Li2 Se4 Si1 Zn1 (I-42m) was studied in r²SCAN+rVV10, where its heat of formation equals -0.95 eV/atom. Ho2 Se2 Te1 (Immm) was studied in HSE06, where its atomic volume equals 31.6 Å^3/atom. Within r²SCAN+rVV10, As3 In5 Se3 (Pmm2) is found to have a magnetic moment per atom of 0.00 μ_B/atom. Within r2SCAN, O5 Pb1 Ti2 (Pmmn) is found to have an atomic volume of 13.8 Å^3/atom. Within r2SCAN, cubic spinel zinc indate (311) (remark: may be polar) is found to have a surface energy per unit area of 1.34 J m-2. Au1 Ba1 In2 Sn1 (I4mm) was studied in Meep, on r²SCAN+rVV10, where its extinction ratio of the wire-grid polariser at a wavelength of 193 nm equals 6.6 dB and its WGP transmission T (λ = 193 nm) equals 23 %. The (01-12) surface of thallium hexafluoroantimonate (TlSbF6) (R-3) was studied in r²SCAN+rVV10, where its surface energy per unit area equals 0.24 J m-2. Within r²SCAN, with independent particles, Al1 Hf1 Mo1 (Cmcm) is found to have a 365 nm k value of the film of 2.97 and a thin-film refractive index (n) at λ = 365 nm of 2.40. Within r²SCAN+DMFT at 600 K with no U on the anions, paramagnetic, from the conductivity under 0.5 eV, C1 Hf1 N1 Ti1 (R3m) is found to have a DMFT plasma energy from the partial conductivity sum rule with a cutoff of 0.5 eV of 6.00 eV. Within r2SCAN, Ni1 Ru3 Zr4 (Im-3m) is found to have an incompressibility of 179 GPa. O3 Ta1 Zn1 (P-1) was studied in r2SCAN, where its ρ equals 7.14 g/cm^3, its E_compound − E_competing phases equals 122 meV/atom and its cohesion energy equals 5.98 eV/atom. Nb4 O12 V1 (P1) was studied in r²SCAN+U, where its atomic volume equals 12.6 Å^3/atom. Within r2SCAN, zircon-type neodymium vanadate is found to have a lattice thermal conductivity along the a axis at 300 K from the Boltzmann transport equation with r2SCAN of 8.33 W/mK, a component of the lattice thermal conductivity tensor along b at 300 K (DFT-r2SCAN, BTE) of 8.33 W/mK, a lattice thermal conductivity along [001] at 300 K obtained by solving the BTE with r2SCAN force constants of 11.03 W/mK, a Λ at κ_cum/κ_L = 0.5 (r2SCAN phonon BTE, 300 K) of 45.7 nm, an isotopically pure average lattice thermal conductivity at 300 K (r2SCAN, BTE) of 9.30 W/mK and a four-phonon contribution to the total scattering rate of heat-carrying phonons at 300 K (BTE, r2SCAN) of 7.0 %. O7 Pb1 Ti3 (P2_1/m) was studied in Boltzmann equation in r²SCAN, where its proportion of κ_L due to wave-like phonon tunnelling at 300 K (Boltzmann equation, r2SCAN) equals 28.44 %, its lattice thermal conductivity anisotropy ratio κ_max/κ_min at 300 K (BTE, r2SCAN) equals 2.31, its lattice thermal conductivity along the least conductive direction at 300 K (BTE, r2SCAN) equals 1.80 W/mK, its r2SCAN average phonon linewidth-to-frequency ratio at 300 K equals 4.1 % and its directionally averaged lattice contribution to the thermal conductivity at 300 K (DFT, r2SCAN) equals 2.81 W/mK. Experiment gives Nb (Im-3m) a volume of 18.07 Å³/atom (diffraction). Within r2SCAN, hcp Nb (P63/mmc) (no spin) is found to have an atomic volume of 18.6 Å^3/atom. Within r²SCAN+rVV10, In6 Pd1 Sn2 (C2) is found to have a heat of formation of -0.12 eV/atom.